{"compound": "ZrScGa4", "space_group": "#191", "method": "PET-OMat-S (machine-learned potential)", "formation enthalpy [eV/atom]": -0.49}
{"compound": "Pb5S2Se2Te", "space_group": "#12", "system": "-2.25% uniaxial strain along [010]", "method": "HSE06 hybrid DFT", "average volume per atom [Å³ per atom]": 28.8}
{"compound": "Ti4GaSn", "space_group": "#187", "system": "+0.5% biaxial strain in the (0001) plane", "method": "DFT (PBEsol)", "average volume per atom [Å³ per atom]": 16.8}
{"compound": "Sr2Ir2GeSi", "space_group": "#99", "method": "TPSS", "formation enthalpy [eV/atom]": -0.67}
{"compound": "SrAsP", "space_group": "#33", "method": "DD-RSH-CAM", "computed bandgap [eV]": 1.80}
{"compound": "FeCo2Ni9", "space_group": "#123", "system": "at 2 GPa", "method": "HSEsol", "computed bandgap [eV]": 0.00}
{"compound": "AlB2-type HfB2", "space_group": "#191", "method": "DFT-LDA", "average DOS within approximately ±0.2 eV of the Fermi level [states/eV per atom]": 0.102}
{"compound": "Al4NPAs2", "space_group": "P3m1", "method": "PET-OMAD-S (machine-learned potential)", "K0 [GPa]": 87}
{"compound": "Rh2Al3", "space_group": "#70", "method": "DFT (PBEsol)", "average volume per atom [Å³ per atom]": 13.9}
{"compound": "La3Si2", "space_group": "P4/mbm", "method": "DFT (PBEsol)", "crystallographic density Dx [g/cc]": 5.869, "mean nearest-neighbor separation [Å]": 2.874, "lattice parameter a [Å]": 7.829, "c lattice constant [Å]": 4.366, "average distance from the La site to its first coordination shell [Å]": 3.184, "expt.": "density 5.633 g/cm³ (X-ray), a = 7.87, c = 4.5 Å"}
{"compound": "Sc4AlSiNO8", "space_group": "P21/c", "method": "r2SCAN meta-GGA", "computed bandgap [eV]": 4.09}
{"compound": "MgZn4Se5", "space_group": "#139", "method": "r2SCAN meta-GGA", "formation enthalpy [eV/atom]": -0.71}
{"compound": "Sr2B2O5", "space_group": "Immm", "method": "r2SCAN meta-GGA", "average volume per atom [Å³ per atom]": 15.8, "expt.": "Sr2B2O5 (P21/c): volume 13.56 Å³/atom (diffraction)"}
{"compound": "ZrTi2VC4", "space_group": "#12", "system": "-2.4% biaxial strain in the (001) plane", "method": "r2SCAN meta-GGA", "average volume per atom [Å³ per atom]": 10.2}
{"compound": "Sn3ZrS4Se4", "space_group": "P2/m", "method": "r²SCAN+D3(BJ)", "remark": "doubtful", "directionally averaged hole effective mass (harmonic mean) [m_e]": 0.410}
{"compound": "Hf4Ag3PdCu4", "space_group": "#38", "method": "SOGGA", "remark": "doubtful: it includes the strain energy of another functional's geometry", "configurational energy (I4mm ordering taken as zero) [meV/atom]": -1.034}
{"compound": "RaCrS2", "space_group": "#129", "system": "spins ferromagnetic", "method": "HSE06 hybrid DFT", "magnetic moment [μ_B/atom]": 1.00}
{"compound": "V3Mn2ReCo3Pt3", "space_group": "#2", "system": "+1.5% biaxial strain in the (100) plane", "method": "r2SCAN meta-GGA", "remark": "doubtful", "magnetic moment [μ_B/atom]": 0.60}
{"compound": "W2MoSe4Te2", "space_group": "#187", "method": "vdW-DF-cx", "computed minimum vertical band gap [eV]": 0.784}
{"compound": "NbIr2Co", "space_group": "#38", "method": "DFT (PBEsol)", "remark": "without LO-TO splitting", "maximum zone-center phonon frequency (no LO-TO splitting) [1/cm]": 246}
{"compound": "BaPbRhGe2", "space_group": "#107", "method": "PBEsol+DMFT", "largest local d moment surviving at long times in the paramagnet [Bohr magnetons]": 0.044, "largest instantaneous d-electron local moment [Bohr magnetons]": 1.137, "quasiparticle mass enhancement": 1.037}
{"compound": "WS2", "space_group": "#187", "system": "+0.75% biaxial strain in the (0001) plane", "method": "HSE06+D3", "computed minimum vertical band gap [eV]": 2.244, "directionally averaged hole effective mass (harmonic mean) [m_e]": 0.670, "strain energy Es [meV/atom]": 1.881, "mean in-plane normal stress in the tension-positive convention [GPa]": 2.287, "expt.": "WS2 (single layer, P63/mmc): hole mass 0.4 m_e (monolayer, film, 110 K, ARPES); unstrained WS2 (phase not stated): smallest direct gap 1.93 eV (single crystal, 5 K, exciton transition at K point, optical absorption)"}
{"compound": "tetragonal AgGaS2", "system": "-1.6% biaxial strain in the (100) plane", "method": "HSE06 hybrid DFT", "computed minimum vertical band gap [eV]": 2.317, "directionally averaged hole effective mass (harmonic mean) [m_e]": 0.574, "strain energy Es [meV/atom]": 2.613, "mean in-plane normal stress in the tension-positive convention [GPa]": -1.126, "expt.": "unstrained AgGaS2 (chalcopyrite, I-42d): band gap 2.73 eV (300 K)"}
{"compound": "WNi7", "space_group": "Fm-3m", "system": "+1.6% uniaxial strain along [111]", "method": "HSE06 hybrid DFT", "average DOS within approximately ±0.2 eV of the Fermi level [states/eV per atom]": 0.299, "degree of spin polarisation around EF [%]": -51.83}